Calculated properties

Task: estimate the GGA-PBEsol result for a (111) slab of K2IrBr6 (#225) (film thickness 5.9 Å).
Answer: DOS near EF (about ±0.2 eV) 1.138 states/eV per atom

Task: estimate the HSE result for the (110) surface of Mn2FeGa (F-43m) (4.0 Å film).
Answer: net magnetic moment μ 2.70 μ_B/atom

Q: What does GGA-PBEsol give for a neutral Sb-on-Te antisite (4-fold site) in a sheet of Sb2Te5 (35-atom cell)?
A: The maximum atom-resolved spin moment is 0.099 Bohr magnetons.

Q: What does HSE12s give for Rb2KOCl (#63)?
A: The calculated direct gap Eg,dir is 2.571 eV.

Task: estimate the DD-PBE0 result for a neutral Ga vacancy (site 6 of 7) in Ga7PAs6 (Cm) (42-atom cell).
Answer: calculated largest gap near EF 0.514 eV and maximum atom-resolved spin moment 0.250 Bohr magnetons

Task: estimate the MACE-MPA-0 (machine-learned potential) result for La10Ag8ZnCu (#139).
Answer: transverse elastic wave velocity in the polycrystal 1.535 km/s and θD from elastic constants 169.7 K

Q: What does optB88-vdW give for a (100) slab of TiIrAu (#12) (film thickness 17.4 Å)?
A: The DOS near EF (about ±0.2 eV) is 0.830 states/eV per atom.

Q: What does r2SCAN+SOC give for a (110) slab of Ti5Ru3 (#123) (film thickness 10.8 Å)?
A: The E_vac − EF is 4.38 eV.

Task: estimate the HSE12 result for an Au substitutional on Mo (site 2 of 2) in MoN (#194) (on 1 of 16 sublattice sites).
Answer: DOS near EF (about ±0.4 eV) 0.267 states/eV per atom

Task: estimate the GGA-PBEsol result for Pd4AgSn (#12).
Answer: mean atomic volume 15.6 A^3/atom

Task: estimate the GGA-PBEsol result for a (110) slab of Rb2VF2Cl4 (#12) (film thickness 22.4 Å).
Answer: net magnetic moment μ 0.11 μ_B/atom

Task: estimate the SCAN result for a (010) slab of Mg2MnGaN4 (#31) (film thickness 11.4 Å) (remark: doubtful: it includes the strain energy of another functional's geometry).
Answer: surface formation energy 1.42 J/m^2

Task: estimate the HSE12 result for Cd2HgS3 (#44).
Answer: strong-absorption onset (α = 10 μm⁻¹) 3.073 eV, extinction coefficient κ (λ = 589 nm) 0.285, n(193 nm) 2.570 and extinction coefficient κ (λ = 193 nm) 0.929

Q: What does r2SCAN+D3(BJ) give for a (100) slab of Cd5OS4 (#119) (film thickness 4.1 Å) (remark: doubtful: the cells may differ in a second way, such as a distortion that only some of them made, so their differences needn't come from the stated change)?
A: The surface formation energy is 0.56 J/m^2.

Q: What does LDA give for a Pb substitutional on Sn in V3Sn (#123) (on 1 of 8 sublattice sites)?
A: The DOS near EF (about ±0.4 eV) is 1.013 states/eV per atom.

Experiment gives SrSi2 (P4332) a volume of 23.04 Å³/atom (diffraction).
Task: estimate the GGA-PBEsol result for SrSi2 (#164).
Answer: mean atomic volume 22.8 A^3/atom

Task: estimate the HSE result for the (100) surface of Ti5Ge (Cmmm) (7.8 Å film).
Answer: E_vac − EF 3.78 eV

Q: What does GGA-PBEsol give for a Cr substitutional on Mn in MnCo3Se4 (#215) (on 1 of 4 sublattice sites)?
A: The lattice parameter a is 5.203 angstrom, the average distance from the dopant site to its 10 nearest neighbors is 2.492 angstrom and the change in cell volume per atom is 0.636 %.

Task: estimate the SG4 result for a Mn substitutional on Mo (next to 6 Al and 8 Mo) in Mo4Al3 (#139) (on 1 of 20 sublattice sites).
Answer: DOS near EF (about ±0.4 eV) 0.550 states/eV per atom

Q: What does LDA give for a (100) slab of Cu5Ge (#12) (film thickness 11.4 Å) (remark: doubtful: it includes the strain energy of another functional's geometry)?
A: The surface formation energy is 1.71 J/m^2.

Task: estimate the GGA-PBEsol result for a (11-20) slab of CaHgO2 (#166) (film thickness 7.1 Å).
Answer: VBM depth below vacuum 4.94 eV

Experimentally, YbPt3 (Pm-3m) has a = 4.081 Å (diffraction).
Task: estimate the GGA-PBEsol result for YbPt3 (#221).
Answer: lattice parameter a 4.039 angstrom

Q: What does r²SCAN give for GaAlInN3 (#9) (remark: doubtful)?
A: The hole effective mass (harmonic mean over directions) is 0.495 mₑ.

Q: What does r²SCAN give for a neutral missing Sb atom in La2YSb2 (#127) (30 atoms/cell)?
A: The DOS near EF (about ±0.4 eV) is 0.952 states/eV per atom.